DFT results

Compound & Symmetry & Case & Method & Remark & Result & experimental value \\
\hline
Pt$_{4}$GeSi$_{3}$ & Pm & neutral Si antisite on the Pt site (site 4 of 4), 32-atom cell, from the pure elements & PBE & doubtful: it includes the strain energy of another functional's geometry & defect formation energy 2.9 eV & - \\
double perovskite Sr$_{2}$MgWO$_{6}$ & I4/m & (100) slab, 11.1 Å film & PBEsol & - & E$_{vac}$ − E$_{VBM}$ 5.5 eV & - \\
In & P63/mmc & (0001) surface, 8.3 Å film & PBE & - & mean nearest-neighbour distance 3.355 Å; film thickness t from the outermost nuclear positions 5.454 Å; shortest interatomic distance d$_{min}$ 3.355 Å & - \\
Sb4Se3Te3 & C2/m & sheet, 1 layer & PBE+D3(BJ) & - & electron effective mass 0.11 m₀ & - \\
intermetallic CuZn & R-3m & (10-10) slab, 3.8 Å film & PBEsol & - & mean nearest-neighbour distance 2.482 Å; film thickness t from the outermost nuclear positions 2.394 Å; shortest interatomic distance d$_{min}$ 2.462 Å & - \\
rhombohedral Bi$_{2}$Te$_{3}$ & R-3m & - & r2SCAN+D3(BJ) & - & V/N 35 Å³ per atom & volume = 33.87 Å³/atom (diffraction) \\
HfSeTe & P3m1 & - & r2SCAN & doubtful: it includes the strain energy of another functional's geometry & formation energy per atom -1.2 eV atom⁻¹ & - \\
MgZn2HgTe4 & I-42m & - & SevenNet-l3i5 (machine-learned potential) & - & formation energy per atom -0.5 eV atom⁻¹ & - \\
MnNiAlSi & F-43m & (110) surface, 4.0 Å film & PBE & - & work function 4.6 eV & - \\
PdSeS & Pca2$_{1}$ & (100) slab, 11.5 Å film & PBEsol & - & work function 4.8 eV & - \\
Mo$_{3}$Se$_{2}$STe$_{3}$ & - & isolated sheet & LDA & doubtful & electron affinity χ 3.6 eV & - \\
InGaAl4P4As2 & C2, No. 5 & - & GFN1-xTB (tight binding) & - & v$_{L}$ (polycrystal) 5.547 km/s; transverse acoustic velocity v$_{T}$ in polycrystalline form 2.894 km/s; Debye characteristic temperature from elastic data 341.7 K & - \\
In$_{3}$NAs$_{2}$ & P3m1 & (11-20) slab, 4.0 Å film & LDA & - & E$_{vac}$ − E$_{VBM}$ 5.5 eV & - \\
Rb2TeBr3Cl3 & Fmm2 & - & LDA & - & V/N 29 Å³ per atom & - \\
SiO$_{2}$ & Pna2$_{1}$ & (010) slab, 7.1 Å film & PBE & - & electron affinity χ 4.4 eV & SiO2 (phase not stated): electron affinity = 0.9 eV \\
intermetallic Hf$_{4}$AgCu & C2/m & - & PET-MAD-S 1.6 (machine-learned potential) & - & bulk modulus B$_{0}$ 111 GPa & - \\
indium gallium aluminum antimonide In$_{2}$GaAl$_{2}$Sb$_{5}$ & Cm & - & r2SCAN & doubtful: it includes the strain energy of another functional's geometry & formation energy per atom -0.2 eV atom⁻¹ & - \\
In$_{3}$Ga$_{3}$As$_{2}$PSb$_{3}$ & Pm & - & PBEsol+D3(BJ) & doubtful: it includes the strain energy of another functional's geometry & mixing energy relative to InGaAsSb and InGaPSb in the Pm structure 7.911 meV atom⁻¹ & - \\
magnesium zinc oxide MgZnO$_{2}$ & R-3m & (11-20) slab, 4.5 Å film & HSE06@PBE & - & calculated band gap 1.9 eV & Mg0.5Zn0.5O (alloy): band gap = 4.5 eV (film) \\
anti-ThCr2Si2-type La$_{2}$BiO$_{2}$ & - & - & PBE & - & density of states within about 0.4 eV of the Fermi energy 0.175 states/eV per atom & - \\
Mg$_{2}$Zn$_{2}$SiGeO$_{8}$ & Imm2 & - & HSE06@PBE & - & calculated band gap 4.2 eV & - \\
corundum-type Ga$_{2}$O$_{3}$ & - & (0001) slab, 9.0 Å film & HSE06@PBE & - & electron affinity χ 3.6 eV & Ga2O3 (C2/m): electron affinity = 4 eV (approximate) \\
CSi3 & P3m1 & (11-20) surface, 5.1 Å film & LDA & - & density of states within about 0.2 eV of the Fermi energy 0.475 states/eV per atom & - \\
Ti$_{2}$GeSi$_{3}$ & C2 & (100) slab, 8.5 Å film & PBE & - & mean nearest-neighbour distance 2.555 Å; film thickness t from the outermost nuclear positions 6.566 Å; shortest interatomic distance d$_{min}$ 2.505 Å & - \\
hafnium telluride HfTe$_{2}$ & P-3m1 & isolated sheet, 3 layers & LDA & - & density of states within about 0.2 eV of the Fermi energy 0.287 states/eV per atom & - \\
CdZn$_{4}$S$_{4}$Te & R3m & (11-20) slab, 8.0 Å film & PBE+D3(BJ) & - & electron affinity χ 3.6 eV & - \\
titanium oxide TiO$_{2}$ & P3$_{1}$21 & N dopant on an O site, 1 in 18 & LDA & doubtful: it includes the strain energy of another functional's geometry & substitutional energy 5.4 eV & - \\
rock-salt SrTe & Fm-3m & - & HSE06@PBE & - & calculated minimum direct band gap 3.232 eV & smallest direct gap = 3.6 eV (optical spectroscopy) \\
lithium aluminum gallium oxide Li$_{3}$AlGa$_{2}$O$_{6}$ & C2/m & (100) slab, 12.6 Å film & PBE+D3(BJ) & - & E$_{vac}$ − E$_{VBM}$ 5.1 eV & - \\
scandium indium aluminum oxide ScInAl$_{2}$O$_{6}$ & Cm & - & PBE & doubtful: it includes the strain energy of another functional's geometry & mixing energy relative to InAlO$_{3}$ and ScAlO$_{3}$ in the C2/m structure 5.517 meV atom⁻¹ & - \\
InCu3O2 & R-3m & (0001) surface, 13.0 Å film & PBE & doubtful: it includes the strain energy of another functional's geometry & surface formation energy 0.0 J m⁻² & - \\
GeSiO$_{4}$ & P2$_{1}$ & (001) slab, 14.0 Å film & PBEsol & - & surface formation energy 1.6 J m⁻² & - \\